Simulation summary

MACE-MPA-0+D3(BJ) (machine-learned potential) run on BiSb₃Te₆ (Pm, #6) finished: volume = 32.2 Å³ per atom
MACE-MPA-0 (machine-learned potential) run on PtRhSc₂ (P4/mmm, #123) finished: volume = 17.3 Å³ per atom
DFT (PBEsol) run on ThMgN₂ (Pmmn, #59) finished: volume = 15.5 Å³ per atom
r2SCAN meta-GGA run on InAlZn₄La₆ (I4/mmm, #139) finished: volume = 27.4 Å³ per atom
DFT (PBEsol) run on GaTa₂ (P6₃/mmc, #194) finished: volume = 16.5 Å³ per atom
PBEsol+D3(BJ) run on B₂BrI₅ (Pm, #6), pressurized to 2 GPa finished: volume = 28.9 Å³ per atom
PET-MAD-S 1.6 (machine-learned potential) run on Cd₆TeSe₅ (P31m, #157) finished: volume = 29.9 Å³ per atom
DFT-LDA run on NbZrGeS₆ (P3m1, #156) finished: volume = 18.8 Å³ per atom
rMS-RPBEl run on Au₃CsTe₂ (P3̄m1, #164) finished: volume = 46.5 Å³ per atom
mBEEF run on CoMn (Pmma, #51) finished: volume = 9.9 Å³ per atom
r2SCAN meta-GGA run on InAu₂Pd (I4̄m2, #119) finished: volume = 17.5 Å³ per atom
rev-vdW-DF2 run on ZrHfSe₃Te (P3m1, #156) finished: volume = 26.5 Å³ per atom
DFT (PBEsol) run on La₂BaSe₄ (Fd3̄m, #227) finished: volume = 36.5 Å³ per atom
BEEF-vdW run on NiC₂N₂S₂ (C2/m, #12) finished: volume = 17.3 Å³ per atom [measured: volume 15.96 Å³/atom (2 K, diffraction)]
rVV10 run on Ti₂ZrSe₆ (P3̄m1, #164), uniaxially strained by -3.6% along [11̄00] finished: volume = 23.1 Å³ per atom
DFT-LDA run on Sc2Cd (P63/mmc) finished: volume = 21.2 Å³ per atom
DFT (PBEsol) run on Ge₃Si₁₁ (I4̄m2, #119) finished: volume = 20.5 Å³ per atom
MACE-MPA-0 (machine-learned potential) run on NiRh₂InC (P4/mmm, #123) finished: volume = 13.0 Å³ per atom
rigid-ion Morse (force field) run on TiSiO₄ (titanium orthosilicate) (P6₃mc, #186) finished: volume = 20.0 Å³ per atom
DFT (PBEsol) run on Cd₃STe₂ (Cm, #8) finished: volume = 30.8 Å³ per atom
DFT-LDA run on AlMoB₄ (P6/mmm, #191) finished: volume = 8.3 Å³ per atom
SevenNet-l3i5+D3(BJ) (machine-learned potential) run on PtHf₂Se₃STe₂ (Cm, #8) finished: volume = 24.3 Å³ per atom
DFT-LDA run on monoclinic zirconium dioxide finished: volume = 11.4 Å³ per atom [measured: volume 11.88 Å³/atom (diffraction)]
PET-OMat-S (machine-learned potential) run on CsNdS2 (P63/mmc), at 1 GPa finished: volume = 30.8 Å³ per atom
DFT (PBEsol) run on RuMgO₄ (Pnc2, #30), ε_biax = +0.8% in the (001) plane finished: volume = 10.6 Å³ per atom
MACE-MPA-0 (machine-learned potential) run on CdSiPBi (I2₁2₁2₁, #24) (remark: doubtful: it relaxed to a cell whose proportions differ from the given one's by over 8%) finished: volume = 27.3 Å³ per atom
DFT (PBEsol) run on Ga₅PAs₄ (I4̄m2, #119), ε_biax = -0.8% in the (001) plane finished: volume = 21.9 Å³ per atom
PET-OMat-S (machine-learned potential) run on Pd₂Pt (Cmcm, #63), uniaxially strained by -4.5% along [001] finished: volume = 15.3 Å³ per atom
WC run on Zn₂MgO₃ (Cc, #9) finished: volume = 11.9 Å³ per atom
PET-OMAD-S (machine-learned potential) run on chalcopyrite Ga2AsP (I-42d) finished: volume = 21.3 Å³ per atom
rVV10 run on Ga2SeS (P2/m) finished: volume = 24.2 Å³ per atom
DFT (PBEsol) run on VWC₂ (Amm2, #38) finished: volume = 9.7 Å³ per atom